Simulation summary

When Ba2TlVO6 (Fm-3m) is calculated with DFT-PBEsol (remark: without LO-TO splitting), the highest Γ-point phonon frequency is 748 1/cm.

We ran DFT-PBEsol on HfPt4 (I4/m) (remark: without LO-TO splitting) and found that its highest Γ-point phonon frequency is 150 1/cm.

When Cu2ZnGeS3Te (Cm) (sheared by +1.5% between the [001] and [010] axes) is calculated with DFT-PBEsol (remark: without LO-TO splitting), the highest Γ-point phonon frequency is 348 1/cm.

We ran DFT (r2SCAN) on chalcostibite CuSbS2 (remark: without LO-TO splitting) and found that its highest Γ-point phonon frequency is 341 1/cm. As measured, CuSbS2 (orthorhombic chalcostibite, Pnma) has a highest zone-centre phonon of 332 cm⁻¹ (film, Raman spectroscopy).

We ran DFT-PBEsol on open-framework Si (Si24) (-1.6% strain applied along the [010] axis) (remark: without LO-TO splitting) and found that its highest Γ-point phonon frequency is 541 1/cm. Experimentally, unstrained Si (diamond, Fd-3m) has a highest zone-centre phonon of 521 cm⁻¹ (Raman scattering).

We ran DFT-PBEsol on YAl2 (P6/mmm) (under biaxial strain of -1% in the (0001) plane) (remark: without LO-TO splitting) and found that its highest Γ-point phonon frequency is 382 1/cm.

We ran DFT-PBEsol on Sr2PdPtSb2 (Pc) (in the unit cell of Sr2PdPtAs2) (remark: without LO-TO splitting) and found that its highest Γ-point phonon frequency is 282 1/cm.

When Hf2Ru (P4/mmm) is calculated with SevenNet-l3i5 (machine-learned potential) (remark: without LO-TO splitting), the highest Γ-point phonon frequency is 174 1/cm.